Simulation summary

When Sn3Mg3Se2Te4 (C2/m) is calculated with B3LYP, the calculated smallest direct gap is 1.301 eV.

In experiments on TlPbI3 (Cmcm), a = 4.622, b = 14.871, c = 11.814 Å (295 K, powder X-ray diffraction, on the paper's own axes). In experiments on unstrained TlPbI3 (Cmcm), the density is 6.39 g/cm³ (single crystal). We ran r2SCAN on thallium lead iodide (Cmcm) (+1.2% biaxial strain in the (001) plane) and found that its length of lattice vector a is 4.718 Å, its b lattice parameter is 15.41 Å, its lattice parameter c is 11.79 Å, its crystallographic density Dx is 6.137 g/cc, its average distance from each atom to its closest neighbor is 3.292 Å and its shortest center-to-vertex distance in the Pb coordination polyhedron is 3.220 Å.

We ran r2SCAN on Al2Ga2NAs3 (Cm) and found that its crystallographic density Dx is 4.700 g/cc, its average distance from each atom to its closest neighbor is 2.189 Å, its length of lattice vector a is 12.55 Å, its b lattice parameter is 3.775 Å, its lattice parameter c is 6.558 Å and its conventional unit cell angle β is 100.7 deg.

Measurements on Cu3As2O8 (P21/c) find a volume of 11.89 Å³/atom (diffraction). We ran HSE06 on Cu3As2O8 (P-1) (remark: not the ground state) and found that its mean atomic volume is 12 Å³ per atom.

When TiVPd4 (C2/m) is calculated with WC, the calculated energy gap is 0.0 eV.

We ran PBEsol on Ga2SeSTe (Cc) (+3% shear strain between [010] and [001]) and found that its hole effective mass (harmonic mean over directions) is 0.420 mₑ, its median optical transition energy is 4.689 eV, its strain energy is 1.491 meV atom⁻¹ and its shear stress τ is 0.598 GPa.

We ran r2SCAN on TiVN2 (R-3m) (-1.5% biaxial strain in the (0001) plane) and found that its out-of-plane strain ε⊥ for the (0001) orientation is 1.213 %.

When MoPtS4 (C2/m) is calculated with r2SCAN+rVV10, the mean distance between the sulfur site and the 3 closest atoms is 2.412 Å.